Simulation summary

Hf₃N₂Ta (P3̄m1)
functional: r2SCAN
volume: 15 Å³ per atom

As₄Ta₅ (I4/m)
functional: r2SCAN+rVV10
formation energy: -0.6 eV per atom

NaO₂Ti (Pmmn)
functional: r2SCAN
magnetic moment: 0.0 μB per atom

GeS₂Sn (Cmcm)
functional: HSE06
calculated least direct gap: 1.26 eV

Ge₃STe₅ (Cc), temperature: 300
functional: Boltzmann equation in r2SCAN
mean lattice thermal conductivity at 300 K by the Boltzmann equation in r2SCAN: 0.29 W/(m K)
lattice thermal conductivity in its worst direction at 300 K by the Boltzmann equation in r2SCAN: 0.18 W/(m K)
ratio of the best direction's lattice thermal conductivity to the worst's at 300 K by the Boltzmann equation in r2SCAN: 2.13
mean width of the phonons, as a share of their frequency, in r2SCAN at 300 K: 4.0 %
share of the lattice thermal conductivity that is tunnelling between modes in r2SCAN at 300 K: 32 %

N₂Na₂Ta (R3̄m)
functional: r2SCAN+rVV10
magnetic moment: 0.0 μB per atom

Al₄O₁₂Si₃ (Pmma)
functional: HSE06
calculated band gap: 6.1 eV

BiLa₄Se₃ (Pm3̄m)
functional: r2SCAN+rVV10
bulk modulus: 68 GPa

chromium tantalate (P4̄2₁m)
functional: r2SCAN+U
shear modulus: 116 GPa
Young's modulus: 298 GPa
observed: CrTaO4 (alloy, P42/mnm): shear modulus 107 GPa, Young's modulus 268 GPa

Hg₃O₁₂Ta₄ (R3)
functional: r2SCAN
volume: 16 Å³ per atom

H₄PdSr (C2/c)
functional: DD-RSH-CAM with spin-orbit coupling
calculated band gap: 3.5 eV

ReSi₂W (P6̄m2), (112̄4) face
functional: r2SCAN
surface energy: 2.7 J/m²

GaMnSi (I4/mmm), (0 0 1) face, non-spin-polarized
functional: r2SCAN
surface energy: 1.0 J/m²

AlB₃N₄ (P4̄3m)
functional: HSE06
calculated least direct gap: 4.95 eV
density: 3.47 g/cm³
energy above competing phases: 351 meV/atom

LaNiO (R3̄m)
functional: r2SCAN
volume: 18 Å³ per atom

O₆Sn₂Zr (Pnnm), temperature: 300
functional: Boltzmann equation in r2SCAN
mean lattice thermal conductivity in r2SCAN at 300 K: 26.9 W/(m K)
lattice thermal conductivity in its worst direction at 300 K by the Boltzmann equation in r2SCAN: 19.54 W/(m K)
ratio of the best direction's lattice thermal conductivity to the worst's at 300 K by the Boltzmann equation in r2SCAN: 1.93
mean width of the phonons, as a share of their frequency, at 300 K by the Boltzmann equation in r2SCAN: 1.11 %
share of the lattice thermal conductivity that is tunnelling between modes at 300 K by the Boltzmann equation in r2SCAN: 3.48 %